First-principles data

LT-LiCoO2 by r2SCAN+U -> ρ 5.13 g cm⁻³, energy above the convex hull of competing phases -56 meV/atom [experiment: LiCoO2 (α-NaFeO2 type, R-3m): density 5.06 g/cm³ (theoretical density of the crystal)]
Au3Ga5Al (space group P3m1) by DFT-r2SCAN -> theoretical VBM–CBM gap 0.00 eV
Bi3InTe6 (space group P-3m1) by r2SCAN+rVV10 -> ρ 7.54 g cm⁻³, energy above the convex hull of competing phases 94 meV/atom, cohesive energy (E_coh) 2.74 eV atom⁻¹, density of states at the Fermi level 0.05 per eV per atom
ZrTaNb4Mn9Sn5 (space group I-4) by DFT-r2SCAN -> ρ 8.44 g cm⁻³, energy above the convex hull of competing phases 97 meV/atom, cohesive energy (E_coh) 4.32 eV atom⁻¹, density of states at the Fermi level 0.53 per eV per atom
CuGaAl2O5 (space group Pnma) by DFT-r2SCAN -> formation enthalpy -2.46 eV atom⁻¹
CaMg3VO5 (space group R3m) by r2SCAN+U -> shear modulus 109 GPa, Young's modulus (Y) 264 GPa
Ti4Ta (space group P-1) by DFT-r2SCAN -> formation enthalpy 0.10 eV atom⁻¹
ScW2Ge (space group P-1) by DFT-r2SCAN -> atomic volume 17.3 Å^3/atom
Au2WSiTe5 (space group P-1) by r2SCAN+rVV10 -> formation enthalpy -0.02 eV atom⁻¹
RhVS3 (space group R-3) by r2SCAN+rVV10 -> ρ 4.97 g cm⁻³, energy above the convex hull of competing phases 92 meV/atom, cohesive energy (E_coh) 4.86 eV atom⁻¹, density of states at the Fermi level 0.17 per eV per atom
Ti5FeSb6 (space group P-3m1) by DFT-r2SCAN -> bulk modulus B_0 91 GPa
FeCoIr2 (space group P4mm) by DFT-r2SCAN -> ρ 16.02 g cm⁻³, cohesive energy (E_coh) 5.92 eV atom⁻¹, density of states at the Fermi level 0.679 per eV per atom
NiPd6Hg5 (space group P4/mmm), double counting: fixed, bands: r2scan, kelvin: 600 by r2SCAN+DMFT at 600 K with a fixed double counting -> magnetic-ion contribution to the states at the poorer edge of the DMFT gap (0 if there is no gap or a wide band sets it) 0.00 %
KAuTe (space group P63/mmc) by HSE06 with spin-orbit coupling -> theoretical VBM–CBM gap 0.00 eV
La2Th3 (space group R-3m), (10-14)-oriented surface by r2SCAN+rVV10 -> work function 3.32 eV
Ti2O3 (space group Cc) by r2SCAN+U -> E(lowest non-FM order) − E(FM) -51 meV per magnetic atom
Al3NbO6 (space group C2/c), no spin by DFT-r2SCAN -> atomic volume 9.9 Å^3/atom
TlAgHg2Si2O2F12 (space group P1) by DFT-r2SCAN -> magnetization M 0.00 Bohr magnetons per atom
Bi3SbTe6 (space group C2/m) by r2SCAN+rVV10 -> formation enthalpy -0.23 eV atom⁻¹
Sb2N2S3F12 (space group C2) by DFT-HSE06 -> theoretical VBM–CBM gap 3.88 eV
Ba4Mn2TaSbO11F (space group I41md), transition: Néel by HSE06 fit to orders, Monte Carlo -> T_N from exchange constants fitted to HSE06 energies of spin configurations 77 K
BeV3N4 (space group P63mc) by DFT-r2SCAN (remark: the magnetic order is undecided) -> maximum local magnetic moment 0.75 μB, saturation magnetisation μ_0M_s 0.18 T, magnitude of the spin polarization at the Fermi level 86 %
HgNiSe2 (space group P3), spin polarization neglected by r2SCAN+rVV10 -> atomic volume 21.6 Å^3/atom
Bi2Pt2O7 (space group Fd-3m) by DFT-HSE06 -> theoretical min. direct gap 2.24 eV
CuTiTeO5 (space group P21/c) by r2SCAN+rVV10 -> theoretical min. direct gap 1.08 eV
Al2B5 (space group P21/m) by DFT-r2SCAN -> atomic volume 8.8 Å^3/atom
CrB2 (space group P63/mmc) by DFT-HSE06 -> theoretical VBM–CBM gap 0.00 eV [experiment: CrB2 (P6/mmm): band gap 0 eV (a metal, no gap)]
LiGd4H3Cl8 (space group Pm) by DFT-r2SCAN (remark: the magnetic order is undecided) -> magnetization M 0.00 Bohr magnetons per atom
SbAsSe4 (space group P1) by r2SCAN+rVV10 -> ρ 5.43 g cm⁻³, energy above the convex hull of competing phases 34 meV/atom, cohesive energy (E_coh) 2.92 eV atom⁻¹
Y2NiBi4 (space group P4/nmm) by r2SCAN+rVV10 -> ρ 9.61 g cm⁻³, cohesive energy (E_coh) 3.96 eV atom⁻¹, density of states at the Fermi level 0.551 per eV per atom
CuFeO2 (space group I41/amd) by r2SCAN+U -> formation enthalpy -1.11 eV atom⁻¹ [experiment: CuFeO2 (R-3m): formation enthalpy -1.38 eV/atom (single crystal, 298 K)]
Cu3PSe4 (space group Pmn21) by DFT-r2SCAN -> atomic volume 20.4 Å^3/atom [experiment: volume 20.39 Å³/atom (diffraction)]